First-principles data

Calculations on Cs2BiWO4(PO4) [Ibca] with r2SCAN meta-GGA yield an atomic volume of 18.7 Å³ per atom. In experiments on it, the volume is 18.49 Å³/atom (293 K, diffraction).